Benchmark for CsCl-type ZnY

Lattice constant a
- calculated, PBE: 3.578 Å
- calculated, r2SCAN: 3.566 Å
- calculated, PBEsol: 3.52 Å
- lab: 3.577 Å
- lab: 3.578 Å (diffraction)
- lab: 3.56 Å (diffraction)
- lab: 3.558 Å (β' (ordered beta-brass type), single crystal, 4.2 K, X-ray diffraction)

Debye temperature
- calculated, LDA: 289.5 K
- calculated, CHGNet 0.3.0 (machine-learned potential): 160.8 K
- calculated, optB88-vdW: 280.7 K
- calculated, MACE-MPA-0 (machine-learned potential): 275.4 K
- calculated, PET-OMat-S (machine-learned potential): 281.7 K
- calculated, PBE: 283.9 K
- calculated, SevenNet-0 (machine-learned potential): 224.6 K
- calculated, rev-vdW-DF2: 284.7 K
- calculated, r2SCAN: 306.1 K
- calculated, PET-MAD-S 1.6 (machine-learned potential): 285.5 K
- calculated, PBEsol: 288.8 K
- calculated, PET-OMAD-S (machine-learned potential): 269.8 K
- calculated, WC: 290 K
- lab: 306.8 K (single crystal, from elastic constants, single-crystal elastic constants)
- lab: 307 K (from the elastic constants, on a single crystal)

Resistivity at 300 K
- calculated, r2SCAN: 40.07 μΩ cm
- calculated, PBEsol: 64.66 μΩ cm
- lab: 30 μΩ cm (β' (ordered beta-brass type), single crystal, 298 K, approximate value)

Superconducting temperature
- calculated, isotropic Eliashberg theory in PBEsol: 3.6 K
- calculated, anisotropic Eliashberg theory in PBEsol: 4.4 K
- calculated, r2SCAN, by McMillan's formula: 1.5 K
- calculated, r2SCAN: 1.4 K
- calculated, r2SCAN, by Allen and Dynes formula: 1.6 K
- lab: 0.33 K

Formation energy
- calculated, LAK: -0.396 eV/atom
- calculated, r2SCAN+rVV10: -0.383 eV/atom
- calculated, MS2: -0.349 eV/atom
- calculated, PET-OMAD-S (machine-learned potential): -0.366 eV/atom
- calculated, LDA: -0.363 eV/atom
- calculated, SevenNet-l3i5 (machine-learned potential): -0.377 eV/atom
- calculated, MACE-MPA-0 (machine-learned potential): -0.368 eV/atom
- calculated, PET-OMat-S (machine-learned potential): -0.373 eV/atom
- calculated, PBEsol: -0.358 eV/atom
- calculated, WC: -0.366 eV/atom
- calculated, PBE: -0.365 eV/atom
- calculated, r2SCAN: -0.391 eV/atom
- calculated, revPBE: -0.402 eV/atom
- lab: -89.79 kJ/mol, or -0.4653 eV/atom (formation enthalpy, powder, 298 K, zinc vapour pressure by dew point)
- lab: -89.7 kJ/mol, or -0.465 eV per atom (formation enthalpy, give or take 0.023, extrapolated from higher temperatures, at 298 K, from the vapour pressure of zinc)

Band gap
- calculated, rSCAN: 0.00 eV
- calculated, r2SCAN: 0.00 eV
- calculated, rev-vdW-DF2: 0.00 eV
- calculated, r2SCAN+rVV10: 0.00 eV
- calculated, LDA (VWN): 0.00 eV
- calculated, optB86b-vdW: 0.00 eV
- calculated, PBEsol: 0.00 eV
- calculated, LDA+SOC: 0.00 eV
- calculated, PW91: 0.00 eV
- calculated, PBE+SOC: 0.00 eV
- calculated, PBE: 0.00 eV
- calculated, SCAN: 0.00 eV
- calculated, WC: 0.00 eV
- calculated, LDA: 0.00 eV
- lab: 0 eV (a metal, no gap)